DFT results

| compound | symmetry | case | method | remark | volume [Å³/atom] | experiment |
|---|---|---|---|---|---|---|
| Ca2Sc3O6 | No. 12 | - | HISS | - | 12.7 | - |
| L12 TiPd3 | - | +2.4% biaxial strain in the (111) plane | DFT (LDA) | - | 14.5 | unstrained TiPd3 (Pm-3m): volume = 13.94 Å³/atom (diffraction) |
| In6Al2Sb3As5 | R3m | at 4 GPa | DFT-PBEsol | - | 27.4 | - |
| Hf4NbWN6 | Amm2 | - | DFT-r2SCAN | - | 11.2 | - |
| TiNbRh6Tl4 | No. 65 | - | DFT-r2SCAN | - | 17.2 | - |
| MnFe3Se4 | No. 111 | - | DFT-r2SCAN | doubtful | 22.4 | - |
| C7H5NO5 | No. 2 | +1.6% biaxial strain in the (100) plane | PET-OMat-S+D3(BJ) (machine-learned potential) | - | 9.9 | unstrained C7H5NO5 (P-1): volume = 9.91 Å³/atom (120 K, diffraction) |
| SrO | P63/mmc | - | MS0 | - | 17.1 | SrO (Fm-3m): volume = 17.01 Å³/atom (diffraction) |
| C30H12O4 | No. 2 | - | r²SCAN+D3(BJ) | - | 9.5 | volume = 9.64 Å³/atom (100 K, diffraction) |
| Bi3GaS3Te3 | No. 6 | - | r²SCAN+rVV10 | - | 29.8 | - |
| CrTi3C2N2 | No. 156 | - | HISS+SOC | - | 9.5 | - |
| InAlTe2 | No. 160 | - | DFT (LDA) | - | 27.1 | - |
| HgCl | I4/mmm | - | r²SCAN+rVV10 | - | 27.0 | volume = 27.35 Å³/atom (diffraction) |
| C16H14IN3Te2 | No. 1 | - | rVV10 | - | 12.3 | - |
| ZrNi8 | No. 139 | spins alternating (001) planes | DFT-PBEsol | - | 11.4 | - |
| Ti3Mo2Al | No. 123 | at 12 GPa | MACE-MPA-0 (machine-learned potential) | - | 15.0 | - |